Simulation summary

When Sc3O (space group P6_322, #182) is calculated with MACE-MPA-0 (machine-learned potential), the lowest optical-branch frequency at the BZ center (negative for an imaginary mode) is 142.6 cm⁻¹. We ran LDA on Bi2BaO4 (space group R-3m, #166) (remark: doubtful: it includes the strain energy of another functional's geometry) and found that its formation energy per atom is -1.8 eV atom⁻¹. When nevskite (BiSe) (space group P-3m1, #164) (-1.5% uniaxial strain parallel to [1-100]) is calculated with GFN1-xTB (tight binding), the volume is 27 Å³ per atom. When unstrained BiSe (Fm-3m) is measured, the volume is 26.87 Å³/atom (diffraction). When Hg2Ge2SeS (space group P21/m) is calculated with SCAN+rVV10, the calculated energy band gap is 0.0 eV. When Al4CuRu2 (space group R-3m, #166) is calculated with r2SCAN, the DOS within ~0.2 eV of E_F is 0.248 states/eV per atom. We ran GLLB-SC on ZnPbSSe (space group P6_3mc, #186) and found that its hole eff. mass (directional harmonic avg.) is 0.737 m_e. We ran DD-RSH-CAM on CAl4Cl6O (space group R3m, #160) (P = 1 GPa) and found that its calculated energy band gap is 4.5 eV. When PdSiS (space group Pca2_1, #29) is calculated with r2SCAN, the volume is 16 Å³ per atom. We ran OFR2 on Bi2O2Se (space group I4/mmm, #139) (+0.75% uniaxial strain parallel to [100]) (remark: doubtful: the result may have an error that comes from the set-up or the analysis) and found that its m_e* is 0.17 m_e. As measured, unstrained Bi2O2Se (I4/mmm) has an electron mass of 0.37 m_e (along c). We ran HSE06 on PdCoSrO6 (space group P-31m, #162) (+2% uniaxial strain parallel to [0001]) (remark: doubtful) and found that its net magnetization is 0.1 μ_B/atom. When Ir2RuWO8 (space group Cmm2, #35) (+3% uniaxial strain parallel to [100]) is calculated with AM05, the DOS within ~0.4 eV of E_F is 0.517 states/eV per atom. We ran PBEsol on Al6CuAg2 (space group Immm, #71) and found that its bulk elastic modulus is 96 GPa. We ran PBEsol on Cd3MnMg4S4Te4 (space group Cm, #8) (remark: doubtful: the result may have an error that comes from the set-up or the analysis) and found that its m_e* is 0.23 m_e. When Ca3MnBi2O9 (space group P-3m1) is calculated with r2SCAN, the volume is 14 Å³ per atom. We ran PBEsol on Sn8Si7C (space group R3m, #160) and found that its volume is 26 Å³ per atom. We ran LAK on Ag2CoSc3 (space group P4/mmm, #123) (+0.75% equibiaxial strain in (001)) and found that its net magnetization is 0.1 μ_B/atom. When TaP (space group I4_1md, #109) (+2% [001] uniaxial strain, lateral dimensions fixed) is calculated with r2SCAN+rVV10, the E_strained − E_unstrained is 5.723 meV atom⁻¹ and the uniaxial normal stress (compression negative) is 5.978 GPa. We ran r2SCAN on TaBaAs2 (space group P6_3/mmc, #194) and found that its density is 7.977 g/cm^3, its ⟨d_NN⟩ is 2.801 Å, its length of lattice vector a is 3.899 Å, its cell length c is 14.81 Å and its average distance from the Ta site to its 6 nearest neighbors is 2.670 Å. We ran BEEF-vdW on Cs2ZnSi (space group Cmcm) (-3% biaxial strain in the (001) plane) and found that its hole eff. mass (directional harmonic avg.) is 0.577 m_e, its E_strained − E_unstrained is 5.761 meV atom⁻¹ and its mean in-plane stress (negative in compression) is -0.766 GPa. We ran r2SCAN on Nb2V3Fe (space group R-3m) (+1.6% biaxial strain in the (0001) plane) and found that its DOS within ~0.2 eV of E_F is 0.808 states/eV per atom, its E_strained − E_unstrained is 5.471 meV atom⁻¹ and its mean in-plane stress (negative in compression) is 3.927 GPa. When Mo3TiSe6Te2 (space group Imm2, #44) (+2.25% equibiaxial strain in (010)) is calculated with rev-vdW-DF2, the calculated energy band gap is 0.0 eV. When AuV (space group Pm-3m, #221) is calculated with MS2, the avg. Fermi velocity v_F is 3.698 10⁵ m/s, the spin polarisation of the electronic states near the Fermi level is 42.57 % and the largest atomic spin magnetic moment is 1.962 μ_B. We ran r2SCAN on Al3Pt2 (space group P6_3/mmc, #194) (P = 9 GPa) and found that its length of lattice vector a is 3.827 Å, its cell length c is 12.65 Å, its density is 9.750 g/cm^3, its ⟨d_NN⟩ is 2.467 Å, its minimum distance from Al to its nearest neighbors is 2.433 Å and its maximum distance from Al to its first-shell neighbors is 2.690 Å. Measurements on Al3Pt2 (phase not stated) at ambient pressure find a density of 9.862 g/cm³ (phase stable below 1794 K, X-ray). When MnLiN (space group Pmn2_1, #31) is calculated with HSE06, the largest atomic spin magnetic moment is 1.281 μ_B.